Compound, Symmetry, System, Functional, Remark, Result, experiment
CaCdC₂O₆, #148, -, HSE06, -, computed band gap 5.63 eV, -
wurtzite InN, -, -, PET-OMat-S (machine-learned potential), without LO-TO splitting, highest zone-center phonon 536 cm-1, "InN (F-43m): highest zone-centre phonon 457 cm⁻¹ (film, Raman scattering)"
PbSc₂B₂Se₇, #155, -, HSE03, -, computed smallest direct gap 2.552 eV, -
alpha-TiO, -, ε_biax = -1% in the (001) plane, PBEsol, -, "energy relative to the unstrained cell 2.950 meV/atom; mean in-plane stress, positive in tension -4.556 GPa", -
B2 RuZr, Pm-3m, -, rev-vdW-DF2, -, computed band gap 0.00 eV, -
Ga4Al3As7, Cm, Cm order with 52% unlike pairs, GFN1-xTB (tight binding), -, volume 23.0 Å³/atom, -
WNbSi₂, #166, -, LDA, -, computed band gap 0.00 eV, -
SiSn, #69, -, PBEsol, -, lowest optical phonon at the zone centre (negative if imaginary) 38.56 cm⁻¹, -
Zr2S3Se, P3m1, -, GLLB-SC, -, hole mass (harmonic mean over directions) 0.388 m_e, -
In2PSb, P-4m2, -, LDA, without LO-TO splitting, highest zone-center phonon 287 cm-1, -
BaTi₂SnO₆, #123, -, r2SCAN, -, density 5.989 g/cm³; mean distance to the nearest neighbour 2.133 Å; lattice constant a 3.962 Å; lattice constant c 7.907 Å; mean distance from the Ba site to its 12 nearest neighbours 2.821 Å, -
TaCo₂, #227, -, WC, -, density of states within about 0.2 eV of the Fermi level 1.542 states/eV per atom; largest spin moment on one atom 0.000 μB, -
ScNbSe₄, #187, ε_biax = +1.2% in the (0001) plane, PBE+D3(BJ), -, volume 22.4 Å³/atom, -
Cu2ZnSiO4, P-3m1, -, rigid-ion Morse (force field), -, lowest optical phonon at the zone centre (negative if imaginary) -167.5 cm⁻¹, -
Al₄MgZnS₈, #216, -, MACE-MPA-0 (machine-learned potential), -, bulk modulus 91 GPa, -
Li₂H₂PCl, #38, -, PBE+D3(BJ), -, volume 13.8 Å³/atom, -